MoRhTa6W4 in Imm2; SevenNet-l3i5 (machine-learned potential); atomic volume: 17 Å3/atom
GaKSe2 in I-42d; LDA; atomic volume: 27 Å3/atom
CdMgS4Zn2 in I-42m, +2.25% equibiaxial strain in (001); GGA-PBEsol; directional harmonic mean hole mass ⟨1/mh*⟩⁻¹: 0.480 m0; ΔE vs. the undeformed cell: 4.163 meV atom⁻¹; average in-plane normal stress (+ tensile, − compressive): 1.433 GPa
Pb2YNbO6 in C2/m, +2.4% biaxial strain in the (001) plane, other dimensions held; HSE06; theoretical energy gap: 3.2 eV
NaC9H7O7 in P-1, [001] axis strained uniaxially by -0.5%; r²SCAN; c-axis length: 10.51 Å; crystal density: 1.734 g/cm³; mean nearest-neighbour (NN) spacing: 1.195 Å; minimum distance from O to its nearest neighbors: 0.972 Å [experiment: NaC9H7O7 (P-1): a = 7.053, b = 7.124, c = 10.566 Å (single crystal, 296 K, single-crystal X-ray diffraction, on the paper's own axes)]
BiSc in P2_13; PET-OMAD-S (machine-learned potential); longitudinal sound speed in the polycrystalline material: 3.652 km/s; polycrystalline transverse sound velocity: 2.039 km/s; elastic Debye temperature θD: 232.5 K
FeHf3Sb2Zr3 in P-62m; PET-OMat-S (machine-learned potential); Hill shear modulus: 57.06 GPa; E_VRH: 146.4 GPa; C11: 184.4 GPa; C12: 80.53 GPa; C13: 81.03 GPa; C33: 159.3 GPa
Sb2U in P4/nmm, [100] axis strained uniaxially by +1%; SevenNet-0 (machine-learned potential); ΔE vs. the undeformed cell: 0.192 meV atom⁻¹; stress along the uniaxial loading direction (positive for tension): 0.234 GPa
Ni2Te6V in C2/m, external pressure of 6 GPa; HSE12s; max. atomic spin moment ms: 1.957 Bohr magnetons
Hf3Ir in Pm-3n; r²SCAN; formation energy from the elements: -0.5 eV atom⁻¹
γ-Ge4O9Pb; GGA-PBEsol; theoretical energy gap: 3.7 eV
AgPt in R-3m, -0.5% equibiaxial strain in (0001); r²SCAN; density of states N(E) averaged over approximately EF ± 0.2 eV: 0.597 states/eV per atom; average band velocity magnitude at EF: 6.048 10⁵ m/s; ΔE vs. the undeformed cell: 0.803 meV atom⁻¹; average in-plane normal stress (+ tensile, − compressive): -1.655 GPa
Ga5RuU in P4/mmm; HSE06; max. atomic spin moment ms: 2.418 Bohr magnetons
alpha-AgGaO2 in R-3m, +2.25% equibiaxial strain in (0001); r²SCAN; conduction-band effective mass: 0.34 m0
CaPt2AlGa in P4/nmm; r²SCAN; B0: 119 GPa
In4MgSe8Zn in R3m; HSE06 (remark: doubtful); directional harmonic mean hole mass ⟨1/mh*⟩⁻¹: 0.639 m0
NO2SrTa in Ima2, -4.5% equibiaxial strain in (001); SevenNet-l3i5 (machine-learned potential); ΔE vs. the undeformed cell: 62.28 meV atom⁻¹; average in-plane normal stress (+ tensile, − compressive): -14.55 GPa
AlCoNiSi2 in P2_1/m; r²SCAN; atomic volume: 12 Å3/atom
CdSn4Te5 in I4, lattice parameters set to Sn4GeTe5 values; GGA-PBEsol; mean nearest-neighbour (NN) spacing: 3.057 Å; average Cd-site bond length (6 nearest neighbors): 3.055 Å
double perovskite AlNbO6Sr2, +3% equibiaxial strain in (001); HSE06; theoretical energy gap: 4.4 eV
CrFe2O6Zn in R3; MACE-MPA-0 (machine-learned potential); lowest optical phonon frequency at Γ (imaginary shown as negative): 94.20 cm⁻¹
BiO6Pb2Ru in Fm-3m; r²SCAN; atomic volume: 15 Å3/atom
GaIr7 in Fm-3m; GGA-PBEsol; B0: 353 GPa
moganite (O2Si), sheared by +1.5% between the [010] and [001] axes; GGA-PBEsol; directional harmonic mean hole mass ⟨1/mh*⟩⁻¹: 2.925 m0; ΔE vs. the undeformed cell: 0.091 meV atom⁻¹; shear stress σs: 0.158 GPa